DFT results

At the r2SCAN level, HfSH2 in Pmn2_1 shows an atomic volume of 11.0 Å³ per atom. According to DSH, NaCl-type barium oxide ((001) plane strained biaxially by +2.4%, remaining dimensions unchanged) has a calculated minimum vertical band gap of 4.713 eV. In experiments on unstrained BaO (NaCl type, Fm-3m), the smallest direct gap is 3.98 eV (single crystal, 2 K, direct gap at X point). According to MS0, LiCu3SSe in P3m1 has a harmonic average of the effective mass of holes over crystal directions of 0.604 mₑ. At the HSE06 level, HfPdNiAl in F-43m shows a N(E) within ~0.2 eV of E_F of 0.504 states/eV per atom and a mean Fermi speed of 5.100 10⁵ m/s. At the r2SCAN level, Ti5Mo in P4/mmm shows a N(E) within ~0.2 eV of E_F of 1.780 states/eV per atom. At the PBEsol level, FeCo3Al2 in P4/mmm shows a N(E) within ~0.4 eV of E_F of 0.488 states/eV per atom, a DOS spin polarization near E_F of -7.39 % and a largest local spin magnetic moment μ_spin of 2.808 μB. According to PBEsol, Cu2SnS2Se in Cmc2_1 (remark: without LO-TO splitting) has a highest optical phonon frequency at Γ of 341 cm-1. According to PBEsol, Ti2PtPdGa2 in P-6m2 (remark: without LO-TO splitting) has a highest optical phonon frequency at Γ of 294 cm-1. According to MS-B86bl, CaNi4GeP2 in P4/mmm has a N(E) within ~0.2 eV of E_F of 0.600 states/eV per atom. According to PET-OMAD-S (machine-learned potential), GaF3 in R-3c has a G_H of 44.09 GPa, a Hill Young's modulus E_H of 93.77 GPa, a C11 of 81.90 GPa, a C12 of -20.97 GPa, a C13 of 30.97 GPa and a C33 of 124.5 GPa. At the HSE06 level, nickel monosilicide in Pmmn shows an atomic volume of 11.3 Å³ per atom. Measurements on NiSi (Pnma) find a volume of 12.10 Å³/atom (diffraction). According to MGGAC, HfNbC2 in R-3m (biaxial ε_∥ = +3%, (11-20) plane) (remark: doubtful: the average over energy may be far from the value at the Fermi level itself, and can even change the other way) has a N(E) within ~0.2 eV of E_F of 0.318 states/eV per atom. At the DD-r²SCANH level, KRbO2 in Imm2 shows a calculated minimum vertical band gap of 5.649 eV. At the HSE06 level, GeHfO4 in C222_1 shows a formation energy from the elements of -2.53 eV atom⁻¹. At the PBEsol level, CoPt in R-3m shows a calculated E_g of 0.00 eV. In the lab, CoPt (phase not stated) shows a band gap of 0 eV (metallic, no gap). At the PBEsol level, In2BiSbS6 in Pmn2_1 shows a bulk elastic modulus of 36 GPa.